Calculated properties

[LDA] monoclinic double perovskite Sr2InNbO6: ε_∞ = 4.73
[LDA] phenakite (beryllium silicate): computed smallest direct gap = 6.00 eV; vs experiment: band gap 8.5 eV (single crystal, 300 K, estimate from VUV reflection and luminescence excitation spectra)